DFT results

formula, space group, case, method, remark, highest Γ-point phonon frequency [cm^-1], experiment
Be2Nb, P6/mmm, -, PET-MAD-S 1.6 (machine-learned potential), without LO-TO splitting, 695, -
VRh4, I4/m, -, PET-OMat-S (machine-learned potential), without LO-TO splitting, 218, -
TiMoZnAl, Pmmm, -, SevenNet-0 (machine-learned potential), without LO-TO splitting, 278, -
Ga3Al2P2Sb3, R3m, +1% (0001) biaxial strain, PET-OMAD-S (machine-learned potential), without LO-TO splitting, 361, -
Z-phase TaCrN, P4/nmm, +1.5% (001) biaxial strain, hybrid DFT (HSE06), without LO-TO splitting, 602, -
silver hexafluorotitanate, P-31m, -, AM05, without LO-TO splitting, 578, -
FrK3Br4, Cmmm, on the lattice of FrRb3Br4, DFT-PBEsol, without LO-TO splitting, 112, -
MnP-type tungsten monophosphide, -, -, GAM, without LO-TO splitting, 473, -
zinc tin antimonide, I-42d, -, DFT-PBEsol, without LO-TO splitting, 201, -
LaScZn2, Fm-3m, -, DFT-PBEsol, without LO-TO splitting, 169, -
Mg3Te2Se, Immm, -, r2SCAN+D3(BJ), without LO-TO splitting, 236, -
Mo4Si3Ge, C2/m, -, DFT-PBEsol, doubtful: it relaxed to a cell whose proportions differ from the given one's by over 8%; without LO-TO splitting, 433, -
CdHg3Zn4Se8, P3m1, -, Stillinger-Weber (force field), without LO-TO splitting, 321, -
ZrZnGe2, P4/nmm, -, hybrid DFT (HSE06), without LO-TO splitting, 237, -
Y2AgSn, P4/mmm, -, DFT (r2SCAN), without LO-TO splitting, 182, -
TiPtCu, P4/nmm, -, hybrid DFT (HSE06), without LO-TO splitting, 285, -
KLa2NbO6, C2/m, -, DFT (r2SCAN), without LO-TO splitting, 794, -
LaAuGa6, P4/mmm, -, DFT (r2SCAN), without LO-TO splitting, 251, -
MgTiRhAl, F-43m, -, DFT-PBEsol, without LO-TO splitting, 367, -
Si3Ge2Sn, I-4m2, at 1 GPa, DFT-PBEsol, without LO-TO splitting, 457, -
Heusler MnCo2Si, Fm-3m, +1% biaxial strain in the (001) plane, PET-OMat-S (machine-learned potential), without LO-TO splitting, 301, -
GePTe3, R-3, -1.5% (0001) biaxial strain, r2SCAN+D3(BJ), doubtful: it relaxed to a cell whose proportions differ from the given one's by over 8%; without LO-TO splitting, 305, -
Ta6AlGe, Pm-3, -, DFT-PBEsol, without LO-TO splitting, 299, -
Mn2OsSi, Pmmm, -, PET-OMat-S (machine-learned potential), without LO-TO splitting, 355, -
1T-PtS2, P-3m1, +3.38% shear strain between [1-100] and [0001], rVV10, without LO-TO splitting, 320, "PtS2 (P-3m1): highest zone-centre phonon 343 cm⁻¹ (film, Raman)"
Sr2ThS4, Cmmm, -, DFT-PBEsol, without LO-TO splitting, 275, -
InBN2, P-4m2, -, DFT-PBEsol, without LO-TO splitting, 881, -
Ba2MgCl6, P-62m, -, hybrid DFT (HSE06), without LO-TO splitting, 253, -
Pb2Ti3O8, C2/m, -, DFT (r2SCAN), without LO-TO splitting, 681, -
Al6N5P, P31m, -, DFT (r2SCAN), without LO-TO splitting, 729, -
CuAlSn2O6, R3, under 4 GPa, DFT (r2SCAN), without LO-TO splitting, 696, -
TaNi2, Cmmm, -, PET-OMat-S (machine-learned potential), without LO-TO splitting, 227, -